Calculations on AuAsTe [No. 8] with GGA-PBEsol yield an a of 7.376 Å, a lattice constant b of 3.990 Å, a lattice constant c of 4.697 Å, a crystallographic density Dx of 9.597 g/cm^3, an average nearest-neighbor distance ⟨dNN⟩ of 2.606 Å and a cell angle beta (conventional cell) of 90.31 degrees.

Calculations on the (101) surface of MgZr5Zn4 [P4/mmm] (13.0 Å film) with AM05 (remark: doubtful: it includes the strain energy of another functional's geometry) yield a γ_surf of 1.95 J/m2.

Calculations on the (100) surface of NaMg2InSe4 [I-42m] (15.6 Å film) with PET-MAD-S 1.6 (machine-learned potential) yield a γ_surf of 0.66 J/m2.

Calculations on the calcium magnesium manganese selenide CaMg2MnSe4 [No. 69] with GGA-PBEsol yield a largest single-site spin moment (m_max) of 4.252 Bohr magnetons.

With GGA-PBEsol, we obtain for the magnesium lanthanum rhodium germanide MgLaRhGe2 [No. 119] a mean atomic volume of 19.3 Å³/atom.

Experiment gives BiSeI (Pnma) a smallest direct gap of 1.39 eV (film, room-temperature photoluminescence peak). With LDA, we obtain for a 2D sheet of BiSeI (bismuth selenoiodide) [No. 11] (3-layer-thick film) a calculated minimum direct band gap of 1.547 eV.

With HSE, we obtain for a (111)-oriented surface of palladium nickel nitride Pd2Ni6N [No. 225] (4.2 Å thin film) (remark: doubtful) a mean density of states in a window of roughly ±0.2 eV centred on EF of 0.548 states/eV per atom.

Calculations on CaMgP2Te6 [R3] with r2SCAN+D3(BJ) yield an electron effective mass of 0.70 m_0.

With r²SCAN, we obtain for In12Al11GeP20Sb4 [No. 156] an a of 8.181 Å and a lattice constant c of 20.27 Å.

With WC, we obtain for Ge6Si9Sb [No. 1] (closely spaced impurity pair) (remark: doubtful: it includes the strain energy of another functional's geometry) an energy change ΔE on forming the pair from isolated defects of 0.346 eV.

With r²SCAN, we obtain for the V_{Zn}^{×} defect (site 2 of 2) in beryllium mercury zinc telluride BeHg3Zn2Te6 [No. 8] (supercell size: 36 atoms) a mean outward NN displacement Δr around the defect of -0.138 Å and a largest host-atom relaxation distance of 0.185 Å.

With PET-OMAD-S (machine-learned potential), we obtain for In8GaBi2 [Immm] a Voigt–Reuss–Hill shear modulus of 7.16 GPa, an E_VRH of 20.30 GPa, a Hill-averaged Poisson ratio of 0.417, a polycrystalline longitudinal sound velocity of 2.524 km s⁻¹, a polycrystalline transverse sound velocity of 0.950 km s⁻¹ and a θD from elastic constants of 107.3 K.